First-principles data

hexagonal close-packed rhenium, +3% biaxial strain in (11-20), no Poisson relaxation by PBE (remark: without LO-TO splitting) → highest phonon wavenumber at q = 0 (without LO–TO splitting) 104 cm-1
orthorhombic Cs2Pb2ClBr5 in Fmm2, No. 42 by SevenNet-l3i5 (machine-learned potential) (remark: without LO-TO splitting) → highest phonon wavenumber at q = 0 (without LO–TO splitting) 166 cm-1
In3ClBr2 in P-6m2 by PBE (remark: without LO-TO splitting) → highest phonon wavenumber at q = 0 (without LO–TO splitting) 131 cm-1
B1 lead monosulfide by PBEsol (remark: without LO-TO splitting) → highest phonon wavenumber at q = 0 (without LO–TO splitting) 74 cm-1; vs expt.: highest zone-centre phonon = 65 cm⁻¹ (at 300 K)
cubic intermetallic LiIrZn2 in Fm-3m, No. 225 by PBE (remark: without LO-TO splitting) → highest phonon wavenumber at q = 0 (without LO–TO splitting) 376 cm-1
hexagonal TaNbP2 (tantalum niobium phosphide) in P-6m2, No. 187 by PBEsol (remark: without LO-TO splitting) → highest phonon wavenumber at q = 0 (without LO–TO splitting) 405 cm-1
cubic MgPb2TeO6, (001) in-plane biaxial strain of -0.5% by CHGNet 0.3.0 (machine-learned potential) (remark: without LO-TO splitting) → highest phonon wavenumber at q = 0 (without LO–TO splitting) 722 cm-1; vs expt.: unstrained MgPb2TeO6 (Fm-3m): highest zone-centre phonon = 761 cm⁻¹ (powder, Raman)
tetragonal Y4Sb2O in I4/mmm, No. 139 by MACE-MPA-0 (machine-learned potential) (remark: without LO-TO splitting) → highest phonon wavenumber at q = 0 (without LO–TO splitting) 411 cm-1
ZnPbCl6 (zinc lead chloride), two-dimensional structure by PBEsol (remark: without LO-TO splitting) → highest phonon wavenumber at q = 0 (without LO–TO splitting) 277 cm-1
WS2, sheet by LAK (remark: without LO-TO splitting) → highest phonon wavenumber at q = 0 (without LO–TO splitting) 431 cm-1
tetragonal YScN2 (yttrium scandium nitride) in P4/mmm, No. 123 by LDA (remark: without LO-TO splitting) → highest phonon wavenumber at q = 0 (without LO–TO splitting) 538 cm-1
Al2BN3, sheet by PBE (remark: without LO-TO splitting) → highest phonon wavenumber at q = 0 (without LO–TO splitting) 1126 cm-1
SnSiC2 in R3m by PBEsol (remark: without LO-TO splitting) → highest phonon wavenumber at q = 0 (without LO–TO splitting) 806 cm-1
cubic TiPtGe (titanium platinum germanide) in F-43m, No. 216, lattice fixed to that of HfPtGe by PBEsol (remark: without LO-TO splitting) → highest phonon wavenumber at q = 0 (without LO–TO splitting) 202 cm-1
2H-SiGe, +2.4% biaxial strain in (11-20), no Poisson relaxation by GFN1-xTB (tight binding) (remark: without LO-TO splitting) → highest phonon wavenumber at q = 0 (without LO–TO splitting) 309 cm-1; vs expt.: Si0.5Ge0.5 (diamond-type random alloy, Fd-3m): highest zone-centre phonon = 490 cm⁻¹ (film, 300 K, Raman scattering)
molybdenum(IV) telluride (MoTe2), two-dimensional structure by MACE-MPA-0 (machine-learned potential) (remark: without LO-TO splitting) → highest phonon wavenumber at q = 0 (without LO–TO splitting) 269 cm-1
hexagonal intermetallic ThAu2 in P6/mmm, No. 191, under 3 GPa by r²SCAN (remark: without LO-TO splitting) → highest phonon wavenumber at q = 0 (without LO–TO splitting) 149 cm-1
cubic Ca3CS in Pm-3m, No. 221 by PBEsol (remark: without LO-TO splitting) → highest phonon wavenumber at q = 0 (without LO–TO splitting) 406 cm-1
GeSe, sheet, +4.8% uniaxial strain along a shortest lattice vector by PET-OMAD-S (machine-learned potential) (remark: without LO-TO splitting) → highest phonon wavenumber at q = 0 (without LO–TO splitting) 233 cm-1
B2NP in R3m, -2.4% biaxial strain in the (0001) plane, other dimensions held by PET-OMAD-S (machine-learned potential) (remark: without LO-TO splitting) → highest phonon wavenumber at q = 0 (without LO–TO splitting) 1025 cm-1
hexagonal NaTlIn2C2 (sodium thallium indium carbide) in P-6m2, No. 187 by PET-MAD-S 1.6 (machine-learned potential) (remark: without LO-TO splitting) → highest phonon wavenumber at q = 0 (without LO–TO splitting) 534 cm-1
cubic tungstia, +2% uniaxial strain parallel to [001] by PBE (remark: without LO-TO splitting) → highest phonon wavenumber at q = 0 (without LO–TO splitting) 545 cm-1
hexagonal PbZnS2 (lead zinc sulfide) in P-6m2, No. 187 by LDA (remark: without LO-TO splitting) → highest phonon wavenumber at q = 0 (without LO–TO splitting) 296 cm-1
orthorhombic SnGeS2 in Pmn2_1, No. 31 by LDA (remark: without LO-TO splitting) → highest phonon wavenumber at q = 0 (without LO–TO splitting) 304 cm-1